Simulation summary

Within optB88-vdW, the (001) surface of Li2O (P42/mnm) (18.4 Å film) is found to have a CBM depth below vacuum of 2.1 eV.

The (010) facet of ordered Hg0.5Zn0.5S (Pmn2_1, No. 31) (8.0 Å thick layer) was studied in HSE06, where its CBM depth below vacuum equals 4.0 eV.

The (010) facet of Tl5BiTe4 (C2/m, No. 12) (9.0 Å thick layer) was studied in LDA, where its CBM depth below vacuum equals 3.9 eV.

The (11-20) facet of MgY2GeO6 (R-3, No. 148) (10.8 Å thick layer) was studied in r2SCAN, where its CBM depth below vacuum equals 2.5 eV.

Within HSE06, tin-site thallium (TlSn) in a sheet of SnPS3 (dopant: Tl, 16.7%) (remark: doubtful: the k-mesh, or the interpolation on it, may be too coarse) is found to have a CBM depth below vacuum of 5.6 eV.

Within HSE06, the (100) facet of BaCaCdAs2 (Cmc2_1, No. 36) (8.8 Å thick layer) is found to have a CBM depth below vacuum of 2.8 eV.

Within LDA, a freestanding sheet of Cu2SnBr6 (R-3, No. 148) (4L) is found to have a CBM depth below vacuum of 5.7 eV.

Within r2SCAN, the (010) facet of BaCuCrTe3 (P2_1/m, No. 11) (4.2 Å thick layer) is found to have a CBM depth below vacuum of 4.5 eV.

The (11-20) facet of CdSnAsSb (R3m, No. 160) (8.9 Å thick layer) was studied in optB86b-vdW, where its CBM depth below vacuum equals 4.5 eV.

Within HISS, the (010) facet of HgSbTeI (Cm, No. 8) (4.2 Å thick layer) is found to have a CBM depth below vacuum of 3.2 eV.

Within PBEsol, the (100) facet of famatinite-type In0.25Ga0.75N (4.6 Å thick layer) is found to have a CBM depth below vacuum of 4.1 eV.

Within HISS+SOC, a (010)-oriented slab of ScAlO3 (thickness t ≈ 8 Å (ordered-cell indices), Ga substitution at the outermost Sc sites) is found to have a CBM depth below vacuum of 2.7 eV.

A freestanding sheet of HfSnSSe3 (Pm, No. 6) (2L) was studied in r2SCAN+rVV10, where its CBM depth below vacuum equals 6.2 eV.

Within mBEEF, the (001) facet of NiV2O6 (C2/c, No. 15) (8.0 Å thick layer) is found to have a CBM depth below vacuum of 6.5 eV.

The (001) facet of BaAgI3 (C2/m, No. 12) (5.1 Å thick layer) was studied in HSE06, where its CBM depth below vacuum equals 2.5 eV.

Within r2SCAN, the (100) surface of Ca4BiTe2I (I4/mmm) (6.3 Å film) is found to have a CBM depth below vacuum of 2.6 eV.

A freestanding sheet of ordered SnS1.5Se0.5 (P-1, No. 2) (2L) was studied in rVV10, where its CBM depth below vacuum equals 5.7 eV.

Within PBEsol, the (110) surface of rock-salt SrS (Fm-3m) (8.4 Å film) is found to have a CBM depth below vacuum of 1.9 eV.

The (100) surface of NiAlNO (P4/nmm) (3.5 Å film) was studied in r2SCAN, where its CBM depth below vacuum equals 4.3 eV.

The (010) facet of MnOF2 (P2_1/c, No. 14) (4.9 Å thick layer) was studied in r2SCAN, where its CBM depth below vacuum equals 5.7 eV.

A sheet of TiSn4S5Se5 (Cm) (1 layer) was studied in r2SCAN+rVV10 (remark: doubtful), where its CBM depth below vacuum equals 5.7 eV.

The (110) facet of CsKSiH6 (F-43m, No. 216) (8.6 Å thick layer) was studied in HISS+SOC, where its CBM depth below vacuum equals 1.8 eV.

Neutral antisite bismuth on the tellurium sublattice (BiTe) (3-fold site) in a sheet of Bi2Sb2Se3Te3 (20-atom simulation cell) was studied in LAK (remark: doubtful), where its CBM depth below vacuum equals 4.7 eV.

The (110) facet of Hg2InSe (C2/m, No. 12) (7.8 Å thick layer) was studied in HISS, where its CBM depth below vacuum equals 3.8 eV.

Within HSE06+D3, a freestanding sheet of gamma-InSe (R3m, No. 160) (3L) is found to have a CBM depth below vacuum of 4.4 eV. When InSe (layered, R3m) is measured, the electron affinity is 4.45 eV (few layers).

Within r2SCAN, neutral antisite tungsten on the tellurium sublattice (WTe) in a sheet of WSTe (48-atom simulation cell) (remark: doubtful) is found to have a CBM depth below vacuum of 5.0 eV.

The (001) facet of AgFeO2 (C2/c, No. 15) (5.0 Å thick layer) was studied in HSE06 (remark: doubtful), where its CBM depth below vacuum equals 3.9 eV.

A (110) film of CdZnS2 (about 10 Å thick ({21-30} on the underlying hexagonal axes), with O for the outermost S) was studied in r2SCAN, where its CBM depth below vacuum equals 3.9 eV.

A sheet of HfSn2S3Se3 (R3) (1 layer) was studied in r2SCAN+D3(BJ)-ATM (remark: doubtful), where its CBM depth below vacuum equals 5.6 eV.

Within PBEsol, the (100) surface of MgCd2Hg2Se5 (I-4m2) (4.3 Å film) is found to have a CBM depth below vacuum of 4.1 eV.

The (101) facet of SrGaAlSe4 (P4/nbm, No. 125) (9.6 Å thick layer) was studied in PBEsol+D3, where its CBM depth below vacuum equals 3.5 eV.

The (100) facet of Cs2MoOCl5 (I4mm, No. 107) (14.3 Å thick layer) was studied in LDA, where its CBM depth below vacuum equals 4.8 eV.